Computed values

optB86b-vdW gives Pt₁₇SiO₃₆ in P3̄m1, #164 a net magnetic moment of 0.0 μB per atom. r2SCAN+rVV10 gives a (301̄)-oriented surface of ordered MgGeAs₁.₅P₀.₅ in C2, #5 an ionization potential of 5.3 eV. hybrid DFT (HSE06) predicts that PbHfO₃ in I4/m, #87 has a volume of 17 Å³ per atom. As measured, PbHfO3 (Pbam) has a volume of 13.97 Å³/atom (diffraction). DFT (r2SCAN) predicts that Pt2Ag in P-3m1 has a net magnetic moment of 0.0 μB per atom. DFT (r2SCAN) gives CoNiAs₂ in P3̄m1, #164 a volume of 14 Å³ per atom. r2SCAN+rVV10 gives a (101)-oriented surface of Sc₄As₂O in I4/mmm, #139 a work function of 3.0 eV. DFT (r2SCAN) gives Mg₂ZnAs₂ in P3m1, #156 a volume of 20 Å³ per atom. the study of adsorption in HSE06+D4 (starting from r2SCAN's structures) gives the (010) surface of Cu2ZnSiTe3S in Cm (remark: at this coverage) an adsorption energy of H by HSE06+D4 of 0.55 eV. r2SCAN+rVV10, against HSE06's band edges gives a silver substitutional on cadmium (Ag_Cd) in wurtzite CdTe a defect's deepest level, from the nearer band edge of 0.16 eV and a Ag's acceptor level above the valence-band top of 0.16 eV. DFT (PBEsol) gives the (10-10) surface of D019 WIr3 in P63/mmc a surface energy of 3.3 J/m². the study of a defect in DD-RSH-CAM (in r2SCAN+rVV10's lattice) gives a vacancy on the tellurium sublattice (V_Te) in GeAs₂Te₄ in R3̄m, #166 a distance of the anion vacancy's deepest level from a band edge, by DD-RSH-CAM of 0.04 eV and a defect's donor level by DD-RSH-CAM, below the conduction-band bottom of 0.04 eV. r2SCAN, with the LDA for the positron gives A15 Nb₃Si in Pm3̄n, #223 a positron lifetime in the perfect crystal of 123 ps. DFT (r2SCAN) gives the (100) surface of rock-salt LaO in Fm-3m a surface energy of 0.8 J/m². DFT (r2SCAN) gives Ti₄V₃ in P2₁/m, #11 a formation energy of 0.0 eV per atom. r2SCANh gives TlCu₁₅Zn₈Ge₈S₃₂ in P4̄, #81 a formation energy of -0.6 eV per atom. r2SCAN+rVV10 gives LiSn₄Se₅ in I4/m, #87 a formation energy of -0.6 eV per atom. DFT (r2SCAN) gives a (211)-oriented surface of NpNi₄Pt in F4̄3m, #216 a surface energy of 2.0 J/m². G0W0@r2SCAN (with r2SCAN's spin-orbit coupling added) gives ZnInAsTe in Pmn2₁, #31 a calculated least direct gap by G0W0 with spin-orbit coupling of 1.15 eV and a calculated excess of the least direct gap over the band gap by G0W0 with spin-orbit coupling of 0.00 eV. DFT (r2SCAN) gives a dilute Cl impurity in TiMoC₂ in R3̄m, #166 a heat of solution of Cl on C's site of 0.49 eV, a heat of solution of Cl on C's site at saturation of 2.60 eV and a change of volume by one atom of Cl on C's site of 13.4 Å³. the study of a defect (r2SCAN, along one configuration coordinate) gives Pd on Si's site in 3C-SiC in F-43m a width of the defect's emission band at half its height, at 300 K of 0.34 eV and a defect's Huang-Rhys factor of 3.1. r2SCAN+U+rVV10 gives the (301) surface of Ba3VO5 in I4/mcm (remark: may be polar) a surface energy of 0.9 J/m². DFT (r2SCAN) gives Mn₃₁MoN₃₂ in I4/mmm, #139 a bulk modulus of 207 GPa. hybrid DFT (HSE06) predicts that Ca₅AlTi₃TaSi₅O₂₅ in P1̄, #2 has a density of 3.94 g/cm³ and an energy above competing phases of 3 meV/atom. DFT (r2SCAN) predicts that Rh₃Ga in I4/mmm, #139 has a net magnetic moment of 0.0 μB per atom. r2SCAN for the defects, against the other code's G0W0 band edges gives Ba3MgTa2O9 in P-3m1 a p-type doping limit above G0W0's valence-band top of 1.52 eV and a n-type doping limit below G0W0's conduction-band bottom of 0.21 eV. hybrid DFT (HSE06) gives ordered In₀.₉₃₇₅Ga₀.₀₆₂₅Sb in Cm, #8 a calculated band gap of 0.3 eV. DFT (r2SCAN) gives GaHf₄N₃ in P6₃/mmc, #194 a formation energy of -1.6 eV per atom. DFT (r2SCAN) gives Cu₈CrSn₃Se₄S₈ in Cm, #8 a largest atomic moment of 2.73 μB, a magnetisation of 0.00 T, a size of the spin polarisation at Fermi level of 0.00 % and a lead of parallel spins over the best other order of -17 meV per magnetic atom. DFT (r2SCAN) predicts that a dilute S impurity in TaNb₄C₄ in I4/m, #87 has a heat of solution of S on C's site of 0.32 eV, a heat of solution of S on C's site at saturation of 2.15 eV and a change of volume by one atom of S on C's site of 8.7 Å³. r2SCAN+U predicts that Ti₇RuV₁₆O₃₂ in I4̄2m, #121 (remark: the magnetic order is undecided) has a largest atomic moment of 2.57 μB, a magnetisation of 0.00 T and a size of the spin polarisation at Fermi level of 0.00 %. hybrid DFT (HSE06) predicts that BaO₂·8H₂O in C2/c, #15 has a calculated band gap of 5.6 eV. hybrid DFT (HSE06) predicts that spinel ZnGa2O4 in Fd-3m has a calculated least direct gap of 4.67 eV.